First-principles data

| formula | symmetry | system | measured | theory | remark | result |
|---|---|---|---|---|---|---|
| demicheleite-(Br) (bismuth sulfide bromide) | Pnma, No. 62 | - | optical gap 1.96 eV (optical absorption) | PBE+D3 | - | calculated energy gap 1.90 eV |
| MnW3 | Fm-3m | - | - | DFT (PBEsol) | - | formation energy from the elements 0.12 eV/atom |
| NaLiBi₂O₆ | R32, No. 155 | - | - | AM05 | - | average volume per atom 13.4 Å3/atom |
| Na₃BN₂ | P2₁/c, No. 14 | Si_B, substitution level 1/4 | - | MACE-MPA-0 (machine-learned potential) | - | substitution energy E_sub 2.03 eV |
| Ga₃AsSb₂ | P3m1, No. 156 | - | - | DFT (PBE) | - | lattice parameter along the a axis 4.293 Å; lattice parameter c 10.51 Å |
| Li3Al2GaO6 | C2/m | - | - | r²SCAN+D3(BJ)-ATM | - | hole eff. mass (directional harmonic avg.) 1.335 m_e; polycrystalline shear modulus in the Voigt-Reuss-Hill approximation 107.6 GPa; VRH Young's modulus 262.1 GPa; highest phonon frequency at q = 0 for the cell used in the calculation 680.6 cm⁻¹; mixing energy relative to LiAlO₂ and LiGaO₂ in the R3̄m structure 7.906 meV/atom; ν_VRH 0.218 |
| SnGeSiN₄ | Pm, No. 6 | neutral V_N (site 3 of 8), 28-atom supercell, referenced to the pure elements | - | DFT (PBE) | - | formation energy 4.55 eV |
| VTa₃Si₄ | Pmm2, No. 25 | W_Ta (site 2 of 3), W doping level: 16.7% | - | PW91 | - | average DOS within approximately ±0.4 eV of the Fermi level 0.471 states/eV per atom |
| TiPtGe₂ | Pmc2₁, No. 26 | (010) face, 19.4 Å slab | - | DFT (PBE) | - | average DOS within approximately ±0.2 eV of the Fermi level 0.700 states/eV per atom |
| LiCa₂Tl | Fm3̄m, No. 225 | Zn_Tl, substitution level 1/8 | - | DFT (PBEsol) | - | lattice parameter along the a axis 7.595 Å; average of the 8 shortest interatomic distances from the doping site 3.253 Å; ΔV_atom/V_atom -0.646 % |
| bcc iron | - | (001) face, 18.5 Å slab | - | DFT (PBEsol) | - | magnetization M 2.34 μB per atom |
| rhodium silicide | P2₁/c, No. 14 | - | a = 4.588, b = 4.568, c = 5.535 Å (on the paper's own axes); RhSi (cubic, P213): density 8.513 g/cm³ | DFT (PBE) | - | lattice parameter along the a axis 4.607 Å; lattice parameter b 4.596 Å; lattice parameter c 5.612 Å; mass density 8.094 g/cm3; average nearest-neighbour interatomic distance 2.421 Å; β (conventional cell) 115.2 ° |
| β-GaSe | P63/mmc | sheet, 4 layers | GaSe (phase not stated): electron affinity 3.35 eV | r²SCAN+D3(BJ) | - | electron affinity (EA) 3.90 eV |
| In₂GaP₂As | I4̄m2, No. 119 | - | - | DFT (PBEsol) | - | calculated energy gap 0.38 eV |
| In2TeS | Pmn21 | (100) surface, 4.2 Å film | - | hybrid DFT (HSE06) | - | ionization potential (IP) 5.68 eV |
| copper indium telluride | I4̄2d, No. 122 | (110) face, 6.6 Å slab | - | DFT (PBEsol) | - | average nearest-neighbour interatomic distance 2.569 Å; slab thickness d between the centres of the outermost atoms 4.740 Å; shortest nearest-neighbor distance 2.493 Å |
| BiSb3SeTe5 | Cm | neutral Sb interstitial, 30-atom cell, from the pure elements | - | DFT-LDA | - | formation energy 2.32 eV |
| PdPt2Ni | Pmmm | (110) surface, 8.9 Å film | - | WC | doubtful: it includes the strain energy of another functional's geometry | surface energy σ 1.84 J/m^2 |
| GaAlAsBi | R3m, No. 160 | (112̄0) face, 12.6 Å slab | - | PBE+D4 | doubtful: it includes the strain energy of another functional's geometry | surface energy σ 0.54 J/m^2 |
| TaVWSi₆ | I4mm, No. 107 | (110) face, 4.5 Å slab | - | BLYP | doubtful: it includes the strain energy of another functional's geometry | surface energy σ 1.42 J/m^2 |
| Si₂CGe | Pmn2₁, No. 31 | (100) face, 8.5 Å slab | - | PET-OMat-S (machine-learned potential) | - | surface energy σ 1.04 J/m^2 |
| HfSn₃Ge₂Si₂O₁₆ | P1, No. 1 | - | - | DFT (PBEsol) | - | average volume per atom 17.3 Å3/atom |
| A15 Mo3Al | Pm-3n | - | - | DFT-LDA | - | average DOS within approximately ±0.4 eV of the Fermi level 0.425 states/eV per atom |
| Ag3Pt | Pm-3m | - | - | DFT (PBE) | - | incompressibility 122 GPa |
| InAlGa₂O₆ | R3, No. 146 | Pb_In, substitution level 1/4 | - | DFT (PBE) | - | cell spin magnetic moment 0.926 Bohr magnetons; maximum site-projected spin moment 0.132 Bohr magnetons |
| ordered AlP₀.₂As₀.₈ | Imm2, No. 44 | (100) face, 4.0 Å slab | - | DFT-LDA | - | calculated min. direct gap 1.960 eV |
| MgZnO2 | R3m | (11-20) surface, 9.7 Å film | - | PET-OMat-S+D3(BJ) (machine-learned potential) | - | surface energy σ 1.45 J/m^2 |
| InGaAl₂Sb₄ | Cm, No. 8 | Te_Sb (next to 3 Al and 1 In), Te doping level: 25% | - | r²SCAN+D3(BJ) | - | calculated max. energy gap near EF 0.604 eV; calculated E_gap (HOMO-LUMO) 0.000 eV |
| cesium hexafluoronickelate(IV) | Fm3̄m, No. 225 | (110) face, 9.4 Å slab | - | DFT (PBEsol) | - | average nearest-neighbour interatomic distance 2.071 Å; slab thickness d between the centres of the outermost atoms 8.597 Å; shortest nearest-neighbor distance 1.781 Å |
| WMoSTe2Se | Pmn21 | - | - | PBE+D3(BJ) | - | formation energy from the elements -0.46 eV/atom |
| ordered Hf₀.₅Zr₀.₅N | I4₁/amd, No. 141 | (001) face, 9.1 Å slab | - | rev-vdW-DF2 | - | average DOS within approximately ±0.2 eV of the Fermi level 0.416 states/eV per atom |
| In₄PAs₂Sb | Amm2, No. 38 | neutral Sb_P, 32-atom simulation cell | - | DFT (PBEsol) | - | calculated E_gap (HOMO-LUMO) 0.000 eV |